Simulation summary

In the lab, TaGeSi (P6222) shows a resistivity of 60 μΩ cm (298 K). We ran DFT-PBEsol on TaGeSi (#107) and found that its resistivity ρ at 300 K is 10 μΩ cm.
When breithauptite (NiSb) (P63/mmc) (at 5 GPa) is calculated with DFT (LDA), the N(E) within ~0.2 eV of EF is 0.477 states/eV per atom.
We ran DFT-PBEsol on Sr3CaZn2N4 (#38) (remark: doubtful) and found that its directionally averaged hole effective mass (harmonic mean) is 0.764 m_0.
When NiCuGa (#156) is calculated with DFT-PBEsol, the K0 is 150 GPa.
When calcite calcium carbonate (under 20 GPa pressure) is calculated with DFT-PBE (remark: doubtful), the CBM effective mass is 1.69 m_0.
When δ′-niobium mononitride (#194) ((0001) biaxial strain, ε = -2.4%) is calculated with PET-MAD-S 1.6 (machine-learned potential), the total energy per atom referenced to zero strain is 25.99 meV atom⁻¹ and the ⟨σ∥⟩ (tension positive) is -17.55 GPa.
When BeZnS2 (#160) is calculated with DFT (LDA), the mean atomic volume is 16 Å3/atom.
When Hf2CP (#164) is calculated with DFT-r2SCAN, the lowest zone-center optical phonon frequency (negative if imaginary) is 126.2 1/cm.
In the lab, ZnSe (F-43m) shows a volume of 22.76 Å³/atom (diffraction). When zinc-blende ZnSe (#216) is calculated with DFT-PBEsol, the mean atomic volume is 22 Å3/atom.
When MgZnO2 (#166) ((11-20) biaxial strain, ε = +0.75%) is calculated with DFT-PBEsol, the total energy per atom referenced to zero strain is 1.006 meV atom⁻¹ and the ⟨σ∥⟩ (tension positive) is 2.522 GPa.
We ran PET-OMAD-S (machine-learned potential) on HfScN2 (#123) and found that its mean atomic volume is 11 Å3/atom.
When cubic dimagnesium stannide is calculated with DFT-PBE (remark: doubtful), the N(E) within ~0.2 eV of EF is 0.090 states/eV per atom.